Simulation summary

SevenNet-0+D3(BJ) (machine-learned potential) gives TiO2(B) a cell volume per atom of 12.0 A^3/atom. Experiment gives TiO2 (P42/mnm) a volume of 10.41 Å³/atom (diffraction).
rigid-ion Morse (force field) gives MgSn2O5 (Cmcm) a cell volume per atom of 13.0 A^3/atom.
PBEsol predicts that TiSiO4 (F-43m) has a cell volume per atom of 20.5 A^3/atom.
MACE-MPA-0 (machine-learned potential) gives Mg2HfGeO6 (Cm) (remark: doubtful: it relaxed to a cell whose proportions differ from the given one's by over 8%) a cell volume per atom of 11.9 A^3/atom.
r2SCAN predicts that L12 La3In (Pm-3m) has a cell volume per atom of 32.7 A^3/atom. Experimentally, it has a volume of 32.88 Å³/atom (diffraction).
MACE-MPA-0+D3(BJ) (machine-learned potential) predicts that Cd2InGa3O8 (R-3m) has a cell volume per atom of 12.2 A^3/atom.
PBE predicts that chalcopyrite CuGaSe2 (I-42d) has a cell volume per atom of 22.9 A^3/atom. When CuGaSe2 (I-42d) is measured, the volume is 21.76 Å³/atom (293 K, diffraction).
PBEsol gives AlGa3N4 (Pm-3m) a cell volume per atom of 9.1 A^3/atom.
r2SCAN gives AlAs a cell volume per atom of 22.9 A^3/atom. Experimentally, AlAs (F-43m) has a volume of 22.67 Å³/atom (diffraction).
PBEsol gives CoNiAs2 (Pmma) a cell volume per atom of 13.6 A^3/atom.
PET-OMAD-S+D3(BJ) (machine-learned potential) predicts that Cu3TaSe3S (R3m) has a cell volume per atom of 20.0 A^3/atom.
PET-OMat-S (machine-learned potential) gives Y3Si2I (P-3m1) a cell volume per atom of 27.7 A^3/atom.
PBEsol predicts that RhPtO4 (Cmmm) has a cell volume per atom of 10.5 A^3/atom.
PBEsol gives Zn2Sn2As3P (C2) a cell volume per atom of 24.3 A^3/atom.
PBE predicts that ZrTiO4 (I41/a) has a cell volume per atom of 11.1 A^3/atom.
PET-OMAD-S (machine-learned potential) gives TiWSi4 (F222) a cell volume per atom of 13.5 A^3/atom.
SevenNet-l3i5 (machine-learned potential) predicts that HfSnO4 (P21/c) has a cell volume per atom of 12.7 A^3/atom.
PET-MAD-S 1.6 (machine-learned potential) predicts that SrTa3C6 (R3m) has a cell volume per atom of 12.4 A^3/atom.
PBEsol predicts that Ta2NbTe6 (C2/m) has a cell volume per atom of 25.5 A^3/atom.
SevenNet-0 (machine-learned potential) gives alpha-Sr2VO4 a cell volume per atom of 13.7 A^3/atom. Experiment gives it a volume of 13.22 Å³/atom (diffraction).
PBEsol predicts that SrPtGe3 (I4mm) has a cell volume per atom of 20.3 A^3/atom.
PBE+SOC gives Cu4Br3Cl (P-43m) a cell volume per atom of 22.5 A^3/atom.
MS2 predicts that Hf2CN (P4/mmm) has a cell volume per atom of 11.8 A^3/atom.
PBE predicts that Co3Ni2Si10 (C2/m) has a cell volume per atom of 13.0 A^3/atom.
MACE-MPA-0 (machine-learned potential) gives AgGaO2 (P3m1) a cell volume per atom of 13.9 A^3/atom. When AgGaO2 (Pna21) is measured, the volume is 13.59 Å³/atom (293 K, diffraction).
SevenNet-0+D3(BJ) (machine-learned potential) predicts that half-Heusler LaPtBi has a cell volume per atom of 27.2 A^3/atom.
PBE gives half-Heusler NiMnSb (F-43m) a cell volume per atom of 17.1 A^3/atom. In the lab, it shows a volume of 17.23 Å³/atom (diffraction).
PBEsol predicts that Na2BrCl (P4/mmm) has a cell volume per atom of 24.2 A^3/atom.
MACE-MPA-0+D3(BJ) (machine-learned potential) gives Al2SbP (Cm) a cell volume per atom of 23.9 A^3/atom.
PBE predicts that MgTiO3 (C2/m) has a cell volume per atom of 11.8 A^3/atom. In the lab, MgTiO3 (R-3) shows a volume of 10.25 Å³/atom (diffraction).
PBE gives IrRh2Al3 (P-3m1) a cell volume per atom of 13.6 A^3/atom.
MACE-MPA-0 (machine-learned potential) predicts that DyLaRu6B3C (P-6m2) has a cell volume per atom of 13.5 A^3/atom.